Computed values

We ran r2SCAN meta-GGA on a (110) film of PdHg (about 11 Å thick) and found that its density of states N(E) averaged over approximately E_F ± 0.2 eV is 0.326 states/eV per atom.
When a two-dimensional structure of ZrTe2 (P-3m1) (2L) is calculated with DFT-LDA, the density of states N(E) averaged over approximately E_F ± 0.2 eV is 0.318 states/eV per atom.
We ran DFT (PBEsol) on the (100) surface of Ti3Ta2NbC6 (C2/m) (14.0 Å film) and found that its density of states N(E) averaged over approximately E_F ± 0.2 eV is 0.370 states/eV per atom.
We ran DFT (PBE) on ordered Zr0.5Ti0.5Si (Pmn21) and found that its density of states N(E) averaged over approximately E_F ± 0.2 eV is 0.285 states/eV per atom.
When the (110) CoPtFeMn surface (P4mm) (thickness t = 8.2 Å) is calculated with DFT-LDA, the density of states N(E) averaged over approximately E_F ± 0.2 eV is 0.835 states/eV per atom, the DOS spin polarization near E_F is -36.36 % and the maximum site-projected spin moment is 3.768 μ_B.
When the (010) ordered W0.25Mo0.75 surface (Cmmm) (thickness t = 4.5 Å) is calculated with PW91 (remark: doubtful), the density of states N(E) averaged over approximately E_F ± 0.2 eV is 1.147 states/eV per atom.
When the (110) B2 MnV surface (thickness t = 11.9 Å) is calculated with DFT-LDA (remark: doubtful), the density of states N(E) averaged over approximately E_F ± 0.2 eV is 0.803 states/eV per atom.
When the (001) surface of Ni3Al4 (C2/m) (4.6 Å film) is calculated with AM05 (remark: doubtful), the density of states N(E) averaged over approximately E_F ± 0.2 eV is 0.630 states/eV per atom.
When the (010) VScSi2 surface (Pmc21) (thickness t = 5.0 Å) is calculated with DFT-LDA, the density of states N(E) averaged over approximately E_F ± 0.2 eV is 1.321 states/eV per atom.
When MnP-type PdGe (Pnma) is calculated with DFT (PBE), the density of states N(E) averaged over approximately E_F ± 0.2 eV is 0.258 states/eV per atom.
When the (100) PbAl surface (C2/m) (thickness t = 15.8 Å) is calculated with DFT (PBE), the density of states N(E) averaged over approximately E_F ± 0.2 eV is 0.492 states/eV per atom.
We ran WC on TiMo (Cmmm) and found that its density of states N(E) averaged over approximately E_F ± 0.2 eV is 1.069 states/eV per atom and its Fermi velocity averaged over the Fermi surface is 4.970 10⁵ m/s.
When a two-dimensional structure of Nb3Se2S4 (P1) (2L) is calculated with PBE+D3(BJ), the density of states N(E) averaged over approximately E_F ± 0.2 eV is 0.851 states/eV per atom.
When the (111) δ-TiH2 surface (thickness t = 10.2 Å) is calculated with PW91, the density of states N(E) averaged over approximately E_F ± 0.2 eV is 0.751 states/eV per atom.
We ran DFT (PBE) on MnNaP (P4/nmm) and found that its density of states N(E) averaged over approximately E_F ± 0.2 eV is 0.552 states/eV per atom, its DOS spin polarization near E_F is -30.52 % and its maximum site-projected spin moment is 1.523 μ_B. Measurements on it find an ordered moment of 3.63 μB (for Mn, at 15 K, by neutron diffraction).
When the (11-20) FeNi surface (P-6m2) (thickness t = 6.3 Å) is calculated with DFT (PBE), the density of states N(E) averaged over approximately E_F ± 0.2 eV is 1.048 states/eV per atom, the DOS spin polarization near E_F is -71.11 % and the maximum site-projected spin moment is 2.993 μ_B.
When Pb3C2Ge (P3m1) is calculated with PBE+D3, the density of states N(E) averaged over approximately E_F ± 0.2 eV is 0.238 states/eV per atom.
When PtSeTe (P-3m1) is calculated with optB86b-vdW, the density of states N(E) averaged over approximately E_F ± 0.2 eV is 0.410 states/eV per atom.
When the (100) surface of Fe2Ni3 (C2/m) (3.6 Å film) is calculated with DFT-LDA, the density of states N(E) averaged over approximately E_F ± 0.2 eV is 1.302 states/eV per atom, the DOS spin polarization near E_F is -72.96 % and the maximum site-projected spin moment is 2.910 μ_B.
When the (101) Co2SrAs2 surface (I4/mmm) (thickness t = 3.7 Å) is calculated with DFT-LDA, the density of states N(E) averaged over approximately E_F ± 0.2 eV is 1.052 states/eV per atom, the DOS spin polarization near E_F is -54.86 % and the maximum site-projected spin moment is 0.653 μ_B.
We ran DFT (PBEsol) on the (100) Co2CaP2 surface (I4/mmm) (thickness t = 5.7 Å) and found that its density of states N(E) averaged over approximately E_F ± 0.2 eV is 0.518 states/eV per atom and its maximum site-projected spin moment is 0.000 μ_B.
When the (100) NiRhAs surface (P4/nmm) (thickness t = 7.1 Å) is calculated with DFT (PBEsol), the density of states N(E) averaged over approximately E_F ± 0.2 eV is 0.609 states/eV per atom.
When Sn2TiSSe5 (Cm) is calculated with PBE+D3(BJ), the density of states N(E) averaged over approximately E_F ± 0.2 eV is 0.254 states/eV per atom.
We ran LDA+SOC on the (10-11) 1T-IrTe2 surface (thickness t = 8.6 Å) and found that its density of states N(E) averaged over approximately E_F ± 0.2 eV is 0.681 states/eV per atom.